Computed values

* InCu2Sb (P-6m2): PBEsol ρ_0λ averaged over transport directions 11.09 10⁻¹⁶ Ω m², basal-plane ρλ 9.915 10⁻¹⁶ Ω m², ρ_0 × λ (∥ c) 14.55 10⁻¹⁶ Ω m², ν_VRH 0.308, longitudinal wave velocity of the polycrystalline aggregate 4.226 km/s, v_t (polycrystal) 2.225 km/s
* cubic zinc telluride, at a pressure of 0.5 GPa: LAK volume 30 Å^3/atom; vs expt.: ZnTe (F-43m) at ambient pressure: volume 28.08 Å³/atom (diffraction)
* niobium(II) oxide (#221): PBEsol B_0 265 GPa
* α-ditantalum carbide, biaxially strained by -2.4% in the (0001) plane: r2SCAN ρ(300 K) 14 uOhm cm; vs expt.: unstrained Ta2C (P-3m1): resistivity 49 μΩ cm (293 K)
* half-Heusler titanium cobalt antimonide (#216), biaxially strained by -1.2% in the (001) plane: PBEsol volume 16 Å^3/atom
* AlBGaP3 (#156): PBE volume 18 Å^3/atom
* cristobalite-type boron arsenate, at a pressure of 5 GPa: mBJ (remark: doubtful) hole conductivity effective mass (directional harmonic mean) 4.000 m_0
* GeO2 (Fm-3m): MACE-MPA-0 (machine-learned potential) volume 9 Å^3/atom; vs expt.: GeO2 (P42/mnm): volume 9.26 Å³/atom (diffraction)
* L12 Ni3Ge (Pm-3m), at 4 GPa: PBEsol (remark: doubtful) density of states within about 0.2 eV of the Fermi energy 0.467 states/eV per atom
* LuPd2Sn (Fm-3m): PET-OMAD-S (machine-learned potential) (remark: without LO-TO splitting) top zone-centre optical mode 131 1/cm
* rock-salt calcia: PBEsol (remark: without LO-TO splitting) top zone-centre optical mode 277 1/cm; vs expt.: highest zone-centre phonon 311 cm⁻¹
* HfPdRuSi2 (#119): PET-OMat-S (machine-learned potential) B_0 181 GPa